Calculated properties

MgY2 (I4/mmm)
functional: mBEEF
volume: 29.9 Å³/atom

TaRh₃Co₃Al intermetallic (Amm2)
functional: DFT (PBEsol)
volume: 12.7 Å³/atom

Ru₇Ga₃ intermetallic (C2/m)
functional: HSE06 hybrid DFT
volume: 13.6 Å³/atom

BaHfSb₂O₈ (P3̄m1)
functional: DFT (PBEsol)
volume: 17.7 Å³/atom

Ge₇C (P4̄3m)
functional: DFT-LDA
volume: 18.9 Å³/atom

Ni2Se3 (P21/m)
functional: MACE-MPA-0 (machine-learned potential)
volume: 18.0 Å³/atom

vanadium tantalum germanide (VTaGe) (I4/mmm)
functional: MACE-MPA-0 (machine-learned potential)
volume: 16.5 Å³/atom

carbon dioxide (CO₂) (Pa3̄), at 1.5 GPa
functional: rev-vdW-DF2
volume: 12.8 Å³/atom
measured: CO2 (Pa-3) at ambient pressure: volume 14.82 Å³/atom (150 K, diffraction)

Y₂Ni₂Zn intermetallic (Immm)
functional: PET-OMat-S (machine-learned potential)
volume: 18.5 Å³/atom

sulfur trioxide (SO₃) (Cmcm)
functional: rev-vdW-DF2
volume: 18.0 Å³/atom
measured: SO3 (Pna21): volume 14.49 Å³/atom (diffraction)

FePO4 (I41/a), at 6 GPa
functional: HSE06 hybrid DFT
volume: 8.9 Å³/atom
measured: FePO4 (P3121) at ambient pressure: volume 13.73 Å³/atom (diffraction)

NiIr₅ intermetallic (Cmmm)
functional: DFT (PBEsol)
volume: 13.6 Å³/atom

HfZr2CoNi2Al3 (Amm2), +1% biaxial strain in the (001) plane
functional: r2SCAN meta-GGA
volume: 15.8 Å³/atom

L12 trinickel silicide, +1% biaxial strain in the (110) plane
functional: HSE06 hybrid DFT
volume: 10.5 Å³/atom

palladium silicide (Pd₃Si₄) (R3̄m)
functional: PET-MAD-S 1.6 (machine-learned potential)
volume: 15.7 Å³/atom

gadolinium cuprate (Gd₂CuO₄) (I4/mmm), at 8 GPa
functional: PET-OMat-S (machine-learned potential)
volume: 12.4 Å³/atom
measured: Gd2CuO4 (I4/mmm) at ambient pressure: volume 12.85 Å³/atom (diffraction)